Computed values

Task: estimate the PBEsol result for Sn replacing In (Sn(In)) (11-fold site) in monoclinic PdIn2 (space group C2/m) (substituted fraction x = 1/24).
Answer: density of states within about 0.4 eV of the Fermi level 0.371 states/eV per atom

Task: estimate the SevenNet-0 (machine-learned potential) result for Sc2CuAgO4 (space group C2/m).
Answer: volume 13.6 Å³ per atom

Q: What does rVV10 give for As replacing Te (As(Te)) (site 1 of 3) in monoclinic ordered W0.5Mo0.5S0.5Te1.5 (space group Cm) (substituted fraction x = 1/12) (remark: doubtful: it relaxed to a cell whose proportions differ from the given one's by over 8%)?
A: The net spin moment of the cell is 0.435 μB and the largest spin moment on one atom is 0.074 μB.

Q: What does HISS+SOC give for a (1 0 0)-oriented surface of tetragonal Ag2HgGeSe4 (space group I-42m) (8.8 Å thick film)?
A: The ionization potential is 6.47 eV.

Q: What does HSE06 give for monoclinic ScPt4In3 (space group C2/m)?
A: The volume is 17.9 Å³ per atom.

Q: What does HSE12s give for a sheet of WO2Cl2 (space group Cc) (3 layers)?
A: The computed smallest direct gap is 3.288 eV.
In the lab, bulk WO2Cl2 (Cc) shows a band gap of 2.8 eV (UV-vis diffuse reflectance).

Q: What does HSE06 give for hexagonal ordered CrW0.5Mo0.5N2 (space group P-6m2)?
A: The density of states within about 0.2 eV of the Fermi level is 0.326 states/eV per atom.

Task: estimate the MACE-MPA-0 (machine-learned potential) result for Mo replacing Nb (Mo(Nb)) in tetragonal TiNbSn4 (space group I4/mcm) (substituted fraction x = 1/4).
Answer: substitution energy 0.22 eV